formula & symmetry & case & functional & calculated band gap [eV] & lab value \\
\hline
orthorhombic RbSr2TaO5 & Immm & - & r²SCAN & 3.92 & - \\
cubic SiC2As4 & Pn-3m & - & r²SCAN & 0.00 & - \\
tetragonal YAg3Ge & P4mm & - & AM05 & 0.00 & - \\
tetragonal aluminum phosphide & P4_2/mnm & - & GW (G0W0@PBE) & 2.55 & AlP (F-43m): band gap 2.45 eV (300 K, indirect) \\
orthorhombic Cs2PdClBr3 & Amm2 & - & BLYP & 1.29 & - \\
monoclinic AlInGaBSb3As & Pm & - & HSE & 0.00 & - \\
PtAu2Zn & P4mm & - & r2SCAN-L & 0.00 & - \\
triclinic Na2La4Ta2S11O & P1 & at 3 GPa & GGA-PBEsol & 1.17 & - \\
orthorhombic Sr2ZnBi2 & Cmc2_1 & - & GW (G0W0@r2SCAN) & 0.43 & - \\
TaNi2Si3 & P-4m2 & - & HSE & 0.00 & - \\
calcite CaCO3 & R-3c & +2.25% biaxial strain in the (10-10) plane, other dimensions held & GW (G0W0@HSE06) & 8.43 & - \\
trigonal Na3H2F & P-3m1 & - & vdW-DF-cx & 3.62 & - \\
orthorhombic AlBNP & Pmm2 & +2.4% [001] uniaxial strain, lateral dimensions fixed & HSE & 0.00 & - \\
trigonal GaSiCN & P3m1 & at the lattice parameters of AlSiCN & SCAN & 3.70 & - \\
3R-molybdenum ditelluride & - & (0001) biaxial strain, ε∥ = +3%, ε⊥ = 0 & B3LYP & 1.32 & unstrained MoTe2 (2H): band gap 1.0 eV (indirect) \\
orthorhombic In3PAs2 & Imm2 & - & MS2 & 0.28 & In3PAs2 (alloy, F-43m): band gap 0.7 eV (0 K, transmission edge and photoluminescence) \\